formula; space group; system; functional; remark; result; measured
AlCoTi4N2 (11-20); P-6m2, hexagonal; 7.3 Å film; PBEsol; -; density of states within about 0.2 eV of the Fermi level 0.766 states/eV per atom; -
AlV2C MAX phase (10-10); P63/mmc, hexagonal; 7.5 Å film; r²SCAN; -; work function 4.08 eV; -
SnGe (0001); R-3m, rhombohedral; 21.2 Å film, hydrogen-capped; PBE+D3; -; work function 4.44 eV; -
chalcopyrite InAgSe2; I-42d, tetragonal; -; PBEsol; -; calculated gap between filled and empty levels 0.000 eV; -
Ge3Si3N8; R3, rhombohedral; C_N (next to 2 Ge and 1 Si), 1 in 16; HSE06@PBE; doubtful; calculated widest gap near the Fermi level 2.256 eV; -
IrTi3Si4; Pm, monoclinic; Ga_Si (site 1 of 4), 25% Ga; PBE; doubtful: the average over energy may be far from the value at the Fermi level itself, and can even change the other way; density of states within about 0.4 eV of the Fermi level 0.536 states/eV per atom; -
Mg3AsSb; Pm, monoclinic; In_Mg (10-fold site), 1 in 18; PBE; -; "lattice constant a 4.452 Å; lattice constant b 4.657 Å; lattice constant c 6.609 Å; mean distance from the doped site to its 10 nearest neighbours 3.106 Å; change in volume per atom 1.599 %"; -
Zr3HfO8; Amm2, orthorhombic; V_O^0 (site 4 of 6), 24-atom cell, from the pure elements; PBEsol; -; defect formation energy 6.02 eV; -
BAs; Fmm2; -; HSE06; -; calculated band gap 0.46 eV; BAs (zincblende, F-43m): band gap 1.83 eV (single crystal, UV-Vis transmission)
Sn4S5Se3; Pm, monoclinic; -; PBE+D3(BJ); doubtful; mean electron mass 0.50 electron masses; -
InGaP2; P3m1; -; PBEsol; -; energy of formation -0.27 eV per atom; -
Cu2CeGe2; I4/mmm, tetragonal; -; PBE; doubtful; "density of states within about 0.4 eV of the Fermi level 1.169 states/eV per atom; spin polarisation near the Fermi level 57.66 %"; -
O1-NiO2; P-3m1; sheet, 2 layers; LDA; -; electron affinity 7.36 eV; -
Fe4CoNi3; Cmmm; neutral Ni-on-Fe antisite, 32-atom cell; PBE; -; "mean outward shift of the defect site's first shell of neighbours -0.015 Å; largest shift of a host atom 0.031 Å"; -
In2Ca; P63/mmc, hexagonal; Sr_Ca, 1 in 12; SCAN; -; density of states within about 0.4 eV of the Fermi level 0.165 states/eV per atom; -
TiSi (100); Cmmm, orthorhombic; 7.2 Å film; PBEsol; -; surface energy 1.74 J/m²; -